Calculated properties

| Crystal | Space group | Case | Method | Enthalpy of formation [eV per atom] | expt. |
|---|---|---|---|---|---|
| ScNi | Pm-3m | - | GGA-PBE | -0.51 | formation enthalpy = -89.3 kJ/mol (give or take 0.024, by direct synthesis calorimetry) |
| LaLu3IrAu3 | Pm | - | r²SCAN | -0.91 | - |
| Li2InAlS4 | I-4 | - | r²SCAN | -1.30 | - |
| Li7Co2O7 | P-31m | - | r²SCAN | -1.79 | - |
| LaFeO4 | Cmc21 | - | GGA-PBE | -2.08 | - |
| manganese oxyhydroxide | Cc | - | r2SCAN+U+rVV10 | -1.65 | MnO(OH) (monoclinic, P21/c): formation enthalpy = -577 kJ/mol, or -1.5 eV/atom (298 K) |
| Sc(OH)2Br | P21/m | - | r2SCAN+rVV10 | -2.07 | - |
| FeNbV2O8 | P2 | - | r2SCAN+U | -2.43 | - |
| osmium diselenide | Pa-3 | - | r²SCAN | -0.27 | formation enthalpy = -136 kJ/mol (powder, 298 K, torsion effusion decomposition pressures) |
| La2MgFeO6 | P21/c | - | r2SCAN+U | -2.99 | - |
| wolframite-type magnesium tungstate | P2/c | no spin | GGA-PBE | -2.43 | MgWO4 (P2/c): formation enthalpy = -1517 kJ/mol (298 K, Kubaschewski's thermochemical tables) |
| Sc3SnB4 | Pmmm | - | GGA-PBE | -0.66 | - |
| Mn3FeF10 | P-1 | - | GGA-PBE | -2.34 | - |
| CsLaSe2 | R-3m | - | r²SCAN | -2.09 | - |
| CsPdF5 | P1 | no spin | r2SCAN+rVV10 | -2.06 | - |
| KNa4CuO3 | P4mm | - | r²SCAN | -1.26 | - |
| YAl2Si2 | P-3m1 | - | r²SCAN | -0.41 | - |
| Be2(BO3)Br | R-3c | - | r²SCAN | -2.50 | - |
| KWF4 | Immm | - | r²SCAN | -2.65 | - |
| Na2Au3Tl | R-3m | - | GGA-PBE | -0.25 | - |
| NaZnAlAs2 | I-4m2 | - | r²SCAN | -0.49 | - |
| MnN2 | C222 | - | r²SCAN | 0.02 | - |
| Cs2P2S6 | Immm | - | HSEsol | -0.80 | - |
| LiCu5Si2 | P4/mmm | - | r²SCAN | -0.11 | - |
| Re2FeCoB2 | Pmc21 | no spin | r²SCAN | -0.17 | - |
| Zr2I3Br | P21/m | - | r2SCAN+rVV10 | -1.14 | - |
| K2MnAuBr6 | P21/c | - | r2SCAN+U | -1.21 | - |
| KCu3O4 | P4/mmm | - | r2SCAN+rVV10 | -0.94 | - |
| SrMgScF7 | Cmc21 | - | r2SCAN+rVV10 | -4.14 | - |
| palladium tetrafluoride | R-3 | - | r²SCAN | -1.25 | - |
| Sc3Sn | Pm-3m | - | GGA-PBE | -0.43 | - |
| millerite (nickel(II) sulfide) | R3m | - | GGA-PBE | -0.37 | formation enthalpy = -0.425 eV/atom (millerite, 298.15 K) |